{"formula": "orthorhombic YPdGa", "sg": "Pnma", "case": "wavelength: 633, thickness: 10", "xc": "PBE, for the best-conducting or the mean polarisation", "energy of the lowest plasmon for the best-conducting or the mean polarisation [eV]": 12.90}
{"formula": "tetragonal SrPt₂Ga₂", "sg": "P4/nmm", "case": "wavelength: 633, thickness: 10", "xc": "r2SCAN, for the best-conducting or the mean polarisation", "remark": "above a zero of ε1 at 4.77 eV that is too damped to count", "energy of the lowest plasmon for the best-conducting or the mean polarisation [eV]": 13.14}
{"formula": "orthorhombic LaMg₂I₇", "sg": "Cmcm", "xc": "HSE06+D3", "net magnetic moment [μB per atom]": 0.00}
{"formula": "orthorhombic LiLuO₂", "sg": "Pnma", "xc": "r²SCAN", "electronic permittivity": 3.60, "lowest optical vibration [cm⁻¹]": 58, "highest vibration at Γ, with the longitudinal shift [cm⁻¹]": 715, "frequency of Li in step with its own copies [cm⁻¹]": 444}
{"formula": "zircon-type HoVO₄", "xc": "r²SCAN", "static dielectric constant": 11.0, "expt.": "static permittivity = 13.3 (polycrystal, microwave dielectric measurement)"}
{"formula": "YInGe2O7", "sg": "C2", "xc": "HSE06", "calculated band gap [eV]": 4.78}
{"formula": "hexagonal SrCuGe", "sg": "P6₃/mmc", "xc": "r2SCAN+rVV10", "formation energy [eV per atom]": -0.46}
{"formula": "orthorhombic SrAsH", "sg": "Cmcm", "xc": "anisotropic Eliashberg theory in PBEsol", "superconducting temperature by anisotropic Eliashberg theory [K]": 4.7}
{"formula": "orthorhombic Cs₂NaBAs₂", "sg": "Immm", "xc": "r2SCAN+rVV10", "density [g/cm³]": 3.59, "energy above competing phases [meV/atom]": 83, "cohesive energy [eV/atom]": 2.97}
{"formula": "triclinic Ba₂PbO₃", "sg": "P1̄", "xc": "r2SCAN+rVV10", "volume [Å³ per atom]": 20.1}
{"formula": "trigonal AlSiS₃", "sg": "P3̄1m", "case": "temperature: 300", "xc": "Boltzmann equation in r2SCAN+D4", "mean lattice thermal conductivity at 300 K by the Boltzmann equation in r2SCAN [W/(m K)]": 13.09, "lattice thermal conductivity in its worst direction at 300 K by the Boltzmann equation in r2SCAN [W/(m K)]": 1.64, "share of the lattice thermal conductivity that is tunnelling between modes at 300 K by the Boltzmann equation in r2SCAN [%]": 3}
{"formula": "trigonal Li₅VO₂F₄", "sg": "P3̄m1", "xc": "HSE06", "volume [Å³ per atom]": 8.4}